Computed values

| formula | symmetry | case | method | remark | result | experiment |
|---|---|---|---|---|---|---|
| A15 Mo3Ir | - | - | LDA | doubtful | density of states within about 0.2 eV of the Fermi level 1.078 states/eV per atom | - |
| wurtzite magnesium selenide | - | - | PBE | - | formation energy -1.26 eV/atom | MgSe (rocksalt, Fm-3m): formation enthalpy -272.3 kJ/mol, or -1.411 eV/atom (298 K) |
| δ′-niobium mononitride | P63/mmc, no. 194 | biaxial ε∥ = -1.2%, (0001) plane | r2SCAN | - | resistivity from phonons at 300 K (in the basal plane) 19.38 μΩ cm; resistivity from phonons at 300 K (along c) 15.61 μΩ cm; electron-phonon coupling constant λ 0.171; electrons' mean free path at 300 K 16.73 nm | unstrained NbN (Fm-3m): electron–phonon coupling constant 0.906 (by McMillan's formula); unstrained NbN (cubic, Fm-3m): resistivity 58 μΩ cm; unstrained NbN (phase not stated): resistivity 78 μΩ cm |
| BaAl4 | I4/mmm, no. 139 | - | PBEsol | - | calculated band gap 0.00 eV | - |
| delafossite CuLaO2 | R-3m | - | HSEsol | - | calculated band gap 3.82 eV | - |
| InB3N4 | P-43m | +0.75% biaxial strain in the (001) plane | PBEsol | - | density 5.251 g/cm³; mean distance to the nearest neighbour 1.706 Å; shortest distance from In to its first shell of neighbours 1.967 Å; longest distance from In to its first shell of neighbours 1.967 Å; strain normal to the (001) plane -0.618 % | - |
| ordered In0.5Ga0.5N | R-3m, no. 166 | ε_[0001] = +3%, uniaxial | PBEsol | - | lattice constant a 3.117 Å; lattice constant c 15.89 Å; density 7.920 g/cm³; mean distance to the nearest neighbour 2.200 Å; shortest distance from In to its first shell of neighbours 2.310 Å; longest distance from In to its first shell of neighbours 2.310 Å | - |
| MgO (magnesia) | - | external pressure of 6 GPa | HSEsol | - | calculated band gap 6.79 eV | MgO (Fm-3m) at ambient pressure: band gap 7.8 eV |
| Mg2Si (dimagnesium silicide) | Fm-3m, no. 225 | biaxial ε∥ = -0.75%, (001) plane | r2SCAN | - | energy relative to the unstrained cell 1.089 meV/atom; mean in-plane stress, positive in tension -1.114 GPa | - |
| YGaN2 | P-4m2, no. 115 | - | PBEsol | - | elastic Debye temperature 340.4 K | - |
| dolomite CaMgC2O6 | R-3, no. 148 | - | PBEsol | - | electron effective mass 1.75 m_e | - |
| W3Ru | Pm-3m, no. 221 | - | PET-OMat-S (machine-learned potential) | - | formation energy 0.25 eV/atom | - |
| calcite-type magnesium carbonate | - | - | PBEsol | - | volume 9.3 Å³/atom | volume 9.29 Å³/atom (diffraction) |
| IrAu | Pm-3m, no. 221 | - | PBEsol | - | volume 15.5 Å³/atom | - |
| K3AuO | Pm-3m | at 4.5 GPa | PBEsol | without LO-TO splitting | highest zone-center phonon 332 cm-1 | - |
| fcc metallic lithium | - | - | PBEsol | - | density of states within about 0.2 eV of the Fermi level 0.497 states/eV per atom; mean Fermi velocity 7.954 10⁵ m/s; Drude plasma energy (mean over directions) 6.642 eV; resistivity times mean free path, ρλ (mean over directions) 9.386 10⁻¹⁶ Ω m² | Li (Im-3m): plasma energy 6.4 eV (Drude fit to optical data) |
| ZnSe (zinc(II) selenide) | - | external pressure of 1 GPa | PBEsol | - | shear modulus (Hill average) 28.70 GPa; Young's modulus (Hill average) 75.79 GPa; elastic constant C11 93.76 GPa; elastic constant C12 58.65 GPa; elastic constant C44 39.89 GPa | ZnSe (F-43m) at ambient pressure: shear modulus 29.1 GPa, C11 82.8 GPa, C12 48.8 GPa (298 K), C44 44.1 GPa (298 K); ZnSe (cubic, F-43m) at ambient pressure: Young's modulus 67.2 GPa |
| rutile SnO2 | P42/mnm | at 4 GPa | PBEsol | - | elastic constant C33 426.4 GPa; elastic constant C44 91.90 GPa; Poisson's ratio (Hill average) 0.321 | SnO2 (P42/mnm) at ambient pressure: C33 449 GPa (single crystal, ultrasonic pulse superposition), Poisson's ratio 0.29 (298 K); SnO2 (cassiterite (rutile structure), P42/mnm) at ambient pressure: C44 103.1 GPa (298 K) |
| ZnAl2Se4 | I-4 | - | PBEsol | - | lowest optical phonon at the zone centre (negative if imaginary) 79.67 cm⁻¹; mean lattice thermal conductivity at 300 K 7.491 W/(m K); lattice thermal conductivity across the c axis at 300 K 7.146 W/(m K); lattice thermal conductivity along the c axis at 300 K 8.180 W/(m K); mean lattice thermal conductivity at 300 K with a single isotope of each element 7.751 W/(m K) | - |
| xenotime-type lutetium orthophosphate | - | - | HSE03 | - | calculated band gap 7.69 eV | band gap 8.27 eV (approximate) |
| rutile-type zinc difluoride | - | external pressure of 6 GPa | MS2 | - | volume 11.1 Å³/atom | ZnF2 (P42/mnm) at ambient pressure: volume 11.56 Å³/atom (diffraction) |
| HfS2 | P21/c | - | PBE | - | calculated band gap 0.72 eV | HfS2 (C6): band gap 1.96 eV (indirect) |
| CaZnC2O6 | R-3, no. 148 | - | PBEsol | - | density 3.505 g/cm³; mean distance to the nearest neighbour 1.481 Å; lattice constant a 4.821 Å; lattice constant c 15.92 Å; mean distance from Ca to its 6 nearest neighbours 2.354 Å; mean distance from Zn to its 6 nearest neighbours 2.100 Å | density 3.45 g/cm³ (minrecordite, dolomite type, specific gravity), a = 4.818, c = 16.029 Å (minrecordite) |
| calcite-type cadmium(II) carbonate | - | - | PBE | - | electron effective mass 0.57 m_e | - |